Calculated properties

Au4Ca5Ge [#123], (101)-oriented surface, slab thickness = 10.4 Å / SOGGA (remark: doubtful: it includes the strain energy of another functional's geometry) / surface energy: 1.00 J/m²
Al2O6PbZr [#164], (10-10)-oriented surface, slab thickness = 9.0 Å / vdW-DF3-opt2 (remark: doubtful: it includes the strain energy of another functional's geometry) / surface energy: 0.32 J/m²
AuB2Pt [#22] / DFT-r2SCAN / refractive index at 589 nm: 1.971 / extinction coefficient at 193 nm: 1.815
MgNZr3 [#47], B_i^0, cell size N_atoms = 30 / HSEsol / density of states within about 0.4 eV of the Fermi level: 0.386 states/eV per atom
C2Hf3S2Sc [#156], (11-20)-oriented surface, slab thickness = 8.4 Å / r2SCAN+D3(BJ)-ATM+SOC (remark: doubtful: it includes the strain energy of another functional's geometry) / surface energy: 2.57 J/m²
Y2Ti2O5S2 [I4/mmm] / DFT-HSE06 / lattice constant a: 3.756 Å / lattice constant c: 22.88 Å / density: 4.297 g/cm³ / mean distance to the nearest neighbour: 2.142 Å / shortest distance between two atoms: 1.789 Å [lab value: a = 3.777, c = 22.78 Å (powder X-ray diffraction)]
Ag3Cu [#123], V_Ag^0 (site 1 of 4), cell size N_atoms = 32 / DFT-PBEsol / density of states within about 0.4 eV of the Fermi level: 0.304 states/eV per atom
double perovskite AlCa2NbO6 / r2SCAN+D3(BJ) / mean electron effective mass: 1.46 electron masses